Computed values

cubic KF (Fm3̄m), -1.6% equibiaxial strain in (111) by PET-OMAD-S (machine-learned potential) => mean atomic volume 18.4 A^3/atom [lab value: unstrained KF (Fm-3m): volume = 19.11 Å³/atom (diffraction)]
LaH2Br (R-3m) by rev-vdW-DF2 => mean atomic volume 18.5 A^3/atom
CuAu-I-type MnPd, +0.5% equibiaxial strain in (001) by hybrid DFT (HSE06) => mean atomic volume 15.5 A^3/atom [lab value: unstrained MnPd (P4/mmm): volume = 14.84 Å³/atom (diffraction)]
rhombohedral TaIrCoAl (R3m), -1% equibiaxial strain in (110) by DFT (r2SCAN) => mean atomic volume 14.1 A^3/atom
orthorhombic ZnGeN₂, uniaxially strained by +2% along [100] by PET-MAD-S 1.6 (machine-learned potential) => mean atomic volume 11.5 A^3/atom [lab value: unstrained ZnGeN2 (Pna21): volume = 11.40 Å³/atom (diffraction)]
rhombohedral Sn₄SeTe₃ (R3̄m) by DFT (PBEsol) => mean atomic volume 29.8 A^3/atom
Al2BP3 (P3m1), at 1.5 GPa by DFT (PBEsol) => mean atomic volume 17.2 A^3/atom
TaGe2 (P6222), at 10 GPa by r2SCAN+SOC => mean atomic volume 15.2 A^3/atom [lab value: TaGe2 (P6222) at ambient pressure: volume = 15.79 Å³/atom (diffraction)]